Computed values

ZrRhPdAu (space group Pmmm, orthorhombic) by DFT-PBEsol (remark: without LO-TO splitting) -> highest phonon wavenumber at q = 0 (without LO–TO splitting) 199 1/cm
Fr2Ga2P2O (space group C2/m) by PET-MAD-S 1.6 (machine-learned potential) (remark: without LO-TO splitting) -> highest phonon wavenumber at q = 0 (without LO–TO splitting) 622 1/cm
Cs2Zn3Zr2S8 (space group P-1, triclinic) by DFT-r2SCAN (remark: without LO-TO splitting) -> highest phonon wavenumber at q = 0 (without LO–TO splitting) 378 1/cm
ScNaTe2 (space group P-421m, tetragonal), in the unit cell of ScAgTe2 by DFT-PBEsol (remark: without LO-TO splitting) -> highest phonon wavenumber at q = 0 (without LO–TO splitting) 281 1/cm
CaSi2O5 (space group C2/c, monoclinic), in the unit cell of CaGe2O5 by DFT-r2SCAN (remark: without LO-TO splitting) -> highest phonon wavenumber at q = 0 (without LO–TO splitting) 894 1/cm
GaInNAs (space group Pmn21, orthorhombic), (001) plane strained biaxially by -2% by PET-OMat-S (machine-learned potential) (remark: without LO-TO splitting) -> highest phonon wavenumber at q = 0 (without LO–TO splitting) 542 1/cm
Be3Zn3Se5Te (space group P3m1, trigonal) by PET-OMAD-S (machine-learned potential) (remark: without LO-TO splitting) -> highest phonon wavenumber at q = 0 (without LO–TO splitting) 534 1/cm
ZrPd3Au2 (space group Cmmm) by EAM (force field) (remark: without LO-TO splitting) -> highest phonon wavenumber at q = 0 (without LO–TO splitting) 198 1/cm
FeAlGe (space group P4/nmm, tetragonal), +6.75% shear deformation between [110] and [001] by DFT-PBEsol (remark: without LO-TO splitting) -> highest phonon wavenumber at q = 0 (without LO–TO splitting) 356 1/cm
GeBi4Te7 (space group P-3m1, trigonal), (0001) plane strained biaxially by -3% by rVV10 (remark: without LO-TO splitting) -> highest phonon wavenumber at q = 0 (without LO–TO splitting) 148 1/cm
PbSi7C8 (space group R3m, rhombohedral) by DFT-r2SCAN (remark: without LO-TO splitting) -> highest phonon wavenumber at q = 0 (without LO–TO splitting) 961 1/cm
Y2AgGa (space group Amm2) by DFT-HSE06 (remark: without LO-TO splitting) -> highest phonon wavenumber at q = 0 (without LO–TO splitting) 181 1/cm
TaRhCoZn (space group I-4m2, tetragonal), external pressure of 20 GPa by DFT-HSE06 (remark: without LO-TO splitting) -> highest phonon wavenumber at q = 0 (without LO–TO splitting) 272 1/cm
ScRh2NiB (space group P4/mmm, tetragonal), (110) plane strained biaxially by +1.5% by DFT-r2SCAN (remark: without LO-TO splitting) -> highest phonon wavenumber at q = 0 (without LO–TO splitting) 565 1/cm
ordered Sn0.125Si0.375Ge0.5 (space group P3m1, trigonal), external pressure of 0.5 GPa by DFT-HSE06 (remark: without LO-TO splitting) -> highest phonon wavenumber at q = 0 (without LO–TO splitting) 469 1/cm
Ni2AuAg3 (space group P4/mmm, tetragonal) by DFT-r2SCAN (remark: without LO-TO splitting) -> highest phonon wavenumber at q = 0 (without LO–TO splitting) 224 1/cm
Zr3MnO (space group Pm-3m) by PBEsol+U (remark: doubtful; without LO-TO splitting) -> highest phonon wavenumber at q = 0 (without LO–TO splitting) 513 1/cm
TaTe4 (space group P4/mcc), +1.6% uniaxial strain along [001] by DFT-r2SCAN (remark: without LO-TO splitting) -> highest phonon wavenumber at q = 0 (without LO–TO splitting) 176 1/cm
FeO (iron(II) oxide) (space group P42/mmc, tetragonal) by CHGNet 0.3.0 (machine-learned potential) (remark: not the ground state; without LO-TO splitting) -> highest phonon wavenumber at q = 0 (without LO–TO splitting) 508 1/cm [experimental value: FeO (rock salt, Fm-3m): highest zone-centre phonon = 320 cm⁻¹ (inelastic neutron scattering)]
TiCrC2 (space group R3m, rhombohedral) by DFT-PBEsol (remark: without LO-TO splitting) -> highest phonon wavenumber at q = 0 (without LO–TO splitting) 735 1/cm
SrCa2LaNi (space group P4/mmm, tetragonal), (100) plane strained biaxially by -0.75% by DFT-r2SCAN (remark: without LO-TO splitting) -> highest phonon wavenumber at q = 0 (without LO–TO splitting) 191 1/cm
KH2I (space group P21/m) by HSE06+D3 (remark: without LO-TO splitting) -> highest phonon wavenumber at q = 0 (without LO–TO splitting) 4366 1/cm
LiTaOsSi (space group F-43m) by DFT-PBEsol (remark: without LO-TO splitting) -> highest phonon wavenumber at q = 0 (without LO–TO splitting) 463 1/cm
YAuSTe (space group R-3m, rhombohedral) by HSE12 (remark: without LO-TO splitting) -> highest phonon wavenumber at q = 0 (without LO–TO splitting) 284 1/cm
Mg4Bi6O13 (space group Amm2, orthorhombic) by MACE-MPA-0 (machine-learned potential) (remark: without LO-TO splitting) -> highest phonon wavenumber at q = 0 (without LO–TO splitting) 681 1/cm
TiRuFeGe (space group F-43m, cubic), +3% [001] uniaxial strain, lateral dimensions fixed by DFT-r2SCAN (remark: without LO-TO splitting) -> highest phonon wavenumber at q = 0 (without LO–TO splitting) 266 1/cm
Mg2HfO4 (space group C2/m) by DFT-r2SCAN (remark: without LO-TO splitting) -> highest phonon wavenumber at q = 0 (without LO–TO splitting) 745 1/cm
HfMnAu4 (space group C2/m, monoclinic) by SevenNet-l3i5 (machine-learned potential) (remark: without LO-TO splitting) -> highest phonon wavenumber at q = 0 (without LO–TO splitting) 175 1/cm
CuAuCdGeS3Te (space group P1, triclinic), external pressure of 4 GPa by MACE-MPA-0 (machine-learned potential) (remark: without LO-TO splitting) -> highest phonon wavenumber at q = 0 (without LO–TO splitting) 336 1/cm
Ga2AlP2Sb (space group I-4m2, tetragonal) by DFT-r2SCAN (remark: without LO-TO splitting) -> highest phonon wavenumber at q = 0 (without LO–TO splitting) 415 1/cm
FePdCu2 (space group P4mm), -1% uniaxial strain along [100] by DFT-r2SCAN (remark: without LO-TO splitting) -> highest phonon wavenumber at q = 0 (without LO–TO splitting) 256 1/cm
AgInSn (space group I4mm, tetragonal) by DFT-PBEsol (remark: without LO-TO splitting) -> highest phonon wavenumber at q = 0 (without LO–TO splitting) 112 1/cm